According to r2SCAN+D3(BJ), scandium incorporated on the hafnium sublattice (Sc_{Hf}) in HfS3 (P21/m) (site fraction 1/8) has a theoretical maximum gap around the Fermi energy of 1.349 eV and a theoretical energy gap between occupied and unoccupied states of 0.000 eV. When undoped HfS3 (monoclinic P2_1/m, P21/m) is measured, the band gap is 2.45 eV (single crystal, UV-VIS absorption).
According to PBEsol, germanium incorporated on the nitrogen sublattice (Ge_{N}) in Sn2CN2O (Pccn) (site fraction 1/16) (remark: doubtful: the moment doesn't fit the electron count, so bands are partly filled on this k-mesh) has a theoretical maximum gap around the Fermi energy of 0.228 eV and a theoretical energy gap between occupied and unoccupied states of 0.000 eV.
At the HSE06 level, a neutral vacant zinc site (Va_{Zn}) (site 4 of 7) in MgZn7S4Se4 (P1) (cell size N_atoms = 32) (remark: doubtful: a hybrid seldom loses a moment, so this one has probably kept a false state from its start) shows a theoretical maximum gap around the Fermi energy of 2.591 eV, a theoretical energy gap between occupied and unoccupied states of 0.000 eV, a net spin magnetization integrated over the cell of 0.000 Bohr magnetons and a maximum local spin moment of 0.079 Bohr magnetons.
At the PBEsol level, a neutral O interstitial in LiNiSO4F (P-1) (32-atom cell) (remark: doubtful) shows a theoretical maximum gap around the Fermi energy of 1.744 eV.
According to DSH, arsenic incorporated on the tellurium sublattice (As_{Te}) (site 4 of 6) in Sc2BiSbTe6 (P1) (site fraction 1/18) has a theoretical maximum gap around the Fermi energy of 0.398 eV, a theoretical energy gap between occupied and unoccupied states of 0.351 eV, a net spin magnetization integrated over the cell of 1 Bohr magnetons and a maximum local spin moment of 0.422 Bohr magnetons.
According to r2SCANh, a neutral vacant tin site (Va_{Sn}) (4-fold site) in Sn2Ge3SiN8 (R3m) (cell size N_atoms = 28) (remark: doubtful: the moment doesn't fit the electron count, so bands are partly filled on this k-mesh) has a theoretical maximum gap around the Fermi energy of 0.751 eV, a theoretical energy gap between occupied and unoccupied states of 0.000 eV, a net spin magnetization integrated over the cell of 1.5 Bohr magnetons and a maximum local spin moment of 0.607 Bohr magnetons.
At the HSE06 level, Cd3HgZn2S6 (P3m1) shows a theoretical maximum gap around the Fermi energy of 1.832 eV and a theoretical energy gap between occupied and unoccupied states of 1.832 eV.
At the MN15 level, Zr substituting for Nb in Cs5Nb2S4Cl9 (Immm) (1 in 4) shows a theoretical maximum gap around the Fermi energy of 3.957 eV, a theoretical energy gap between occupied and unoccupied states of 3.957 eV, a net spin magnetization integrated over the cell of 1 Bohr magnetons and a maximum local spin moment of 0.701 Bohr magnetons.
At the DSH level, bromine incorporated on the iodine sublattice (Br_{I}) (site 3 of 3) in NbOI3 (C2) (Br doping level: 5.56%) shows a theoretical maximum gap around the Fermi energy of 1.922 eV and a theoretical energy gap between occupied and unoccupied states of 1.922 eV.
According to DD-RSH-CAM, Ga3AlNP3 (Pmm2) has a theoretical maximum gap around the Fermi energy of 1.564 eV and a theoretical energy gap between occupied and unoccupied states of 1.564 eV.
At the HSE06 level, hafnium incorporated on the yttrium sublattice (Hf_{Y}) in YGaF6 (Fm-3m) (site fraction 1/8) (remark: doubtful: the cell isn't fully relaxed) shows a theoretical maximum gap around the Fermi energy of 8.641 eV and a theoretical energy gap between occupied and unoccupied states of 0.000 eV.
At the rMS-RPBEl level, a neutral vacant potassium site (Va_{K}) in KCuH2 (C2/m) (cell size N_atoms = 32) shows a theoretical maximum gap around the Fermi energy of 1.733 eV and a theoretical energy gap between occupied and unoccupied states of 0.000 eV.